With DFT (PBEsol), we obtain for Ti2PdNiZn2In2 (P-4m2) (on the lattice of Zr2PdNiZn2In2) (remark: without LO-TO splitting) a highest zone-center phonon of 215 cm⁻¹.
With PBE0, we obtain for Al2Ga5P3Sb4 (R3m, rhombohedral) (at 1.5 GPa) a volume of 25 Å³ per atom.
With r2SCAN meta-GGA, we obtain for AgGaSc (P-6m2, hexagonal) (-0.75% axial strain in the [1-100] direction) (remark: without LO-TO splitting) a highest zone-center phonon of 216 cm⁻¹.
With DFT (PBEsol), we obtain for KNbO6Sc2 (C2/m, monoclinic) (remark: doubtful) a hole mass (harmonic mean over directions) of 2.374 m_e.
With r²SCAN+rVV10, we obtain for RbPbIrH6 (F-43m) a formation energy of -0.2 eV per atom.
With BEEF-vdW, we obtain for InScB2As4 (I-42m) (remark: doubtful: the gap is so narrow that the bands may be crossed or inverted) a theoretical smallest direct gap of 0.050 eV.
Calculations on HfIn3Mg6Zr2 (C2/m, monoclinic) with r2SCAN meta-GGA yield a formation energy of -0.2 eV per atom.
Calculations on CsKO4Os (I-4, tetragonal) with MACE-MPA-0 (machine-learned potential) yield a volume of 27 Å³ per atom.
With r2SCAN meta-GGA, we obtain for FrLuSe2 (R-3m, rhombohedral) (+0.8% (10-10) biaxial strain) a volume of 32 Å³ per atom.
With SevenNet-0+D3(BJ) (machine-learned potential), we obtain for tantalum monoarsenide (I41md, tetragonal) a lowest optical phonon at the zone centre (negative if imaginary) of 83.84 cm⁻¹.
Calculations on Co2Ge2Lu (I4/mmm, tetragonal) (uniaxial [001] strain of +3%, laterally clamped) with HISS yield a theoretical band gap of 0.0 eV.
Calculations on Ta2MoIr (Fm-3m) with DFT (PBEsol) yield a formation energy of -0.4 eV per atom.
Calculations on sodium tetrathiophosphate (Pmn21, orthorhombic) with r2SCAN meta-GGA yield a density of 1.835 g/cm³, a mean distance to the nearest neighbour of 2.296 Å, a lattice constant a of 8.433 Å, a lattice constant b of 7.269 Å, a lattice constant c of 6.738 Å and a mean distance from P to its 4 nearest neighbours of 2.049 Å. In experiments on Na3PS4 (cubic, I-43m), the density is 2.2 g/cm³ (approximate value).
Calculations on ordered Mg0.25Cd0.25Hg0.5Te (Pm, monoclinic) with HSE06 hybrid DFT yield a density of 6.221 g/cm³, a mean distance to the nearest neighbour of 2.821 Å, a lattice constant a of 7.572 Å, a lattice constant b of 4.632 Å, a lattice constant c of 7.977 Å and a β of the conventional cell of 90.02 °.
Calculations on Nb2Rh3Ta (P4/mmm, tetragonal) with PBEsol+DMFT yield a theoretical band gap of 0.0 eV.
Calculations on beta′-molybdic anhydride with DFT (PBEsol) yield a lowest optical phonon at the zone centre (negative if imaginary) of -38.55 cm⁻¹, a mean electronic relative permittivity of 6.195 and a long-wavelength refractive index (mean over directions) of 2.489. As measured, MoO3 (Pnma) has an electronic permittivity of 5.31 and a refractive index of 2.3.
With rVV10, we obtain for HfPt2Se8Sn (P2/m, monoclinic) a formation energy of -0.5 eV per atom.
With HISS, we obtain for FeCo2Ga4 (I4/mmm) (remark: doubtful: the cell isn't fully relaxed) a density of states within about 0.4 eV of the Fermi level of 0.240 states/eV per atom, a spin polarisation near the Fermi level of -30.06 % and a largest spin moment on one atom of 2.670 μB.
With WC, we obtain for MgSe3Zn2 (I-4m2, tetragonal) a lowest optical phonon at the zone centre (negative if imaginary) of 59.90 cm⁻¹.
With HSE06 hybrid DFT, we obtain for L10 iron platinum a volume of 14 Å³ per atom. As measured, FePt (P4/mmm) has a volume of 13.80 Å³/atom (diffraction).
With DFT (PBEsol), we obtain for SrVNO2 (P4mm) a shear modulus (Hill average) of 24.76 GPa, a Young's modulus (Hill average) of 68.55 GPa, a highest zone-centre vibration of the computed cell of 991.6 cm⁻¹ and a Poisson's ratio (Hill average) of 0.384.
Calculations on TaW2CN2 (Amm2) with HSE06 hybrid DFT yield a density of states within about 0.2 eV of the Fermi level of 0.324 states/eV per atom.
Calculations on At3Br5Hg4 (Cm, monoclinic) with PET-MAD-S 1.6+D3(BJ) (machine-learned potential) yield a bulk modulus of 10 GPa.
With DFT (PBEsol), we obtain for Al4Fe6HfMn (C2/m, monoclinic) a formation energy of -0.3 eV per atom.
Calculations on LiCu2VSe4 (P-42m) with HSE06 hybrid DFT yield a theoretical band gap of 1.6 eV.
Calculations on MgCuAs (P4/nmm) with rMS-RPBEl yield a theoretical band gap of 0.0 eV.
With DFT-LDA, we obtain for diniobium trioxide (C2/c, monoclinic) a volume of 11 Å³ per atom.
With DFT (PBEsol), we obtain for ordered SnS0.2Se0.2Te0.6 (Cm, monoclinic) (lattice fixed to that of Ge5SSeTe3) a lowest optical phonon at the zone centre (negative if imaginary) of 55.29 cm⁻¹.
With BEEF-vdW, we obtain for ordered Hg0.25Cd0.75O (Pmmm, orthorhombic) (+1.5% axial strain in the [010] direction) an energy relative to the unstrained cell of 0.801 meV/atom and a uniaxial stress, positive in tension of 1.282 GPa.
Calculations on ordered In0.4Ga0.6P0.4As0.6 (Imm2, orthorhombic) (+2% (001) biaxial strain) with DFT (PBEsol) (remark: without LO-TO splitting) yield a highest zone-center phonon of 329 cm⁻¹.
With PET-OMAD-S (machine-learned potential), we obtain for AuCl2INaRb3 (Pm, monoclinic) (shear strain of +2.25% between the [100] and [010] directions) a lowest optical phonon at the zone centre (negative if imaginary) of 25.26 cm⁻¹.
With DFT-LDA, we obtain for Te2Se (R3m) a theoretical smallest direct gap of 0.628 eV.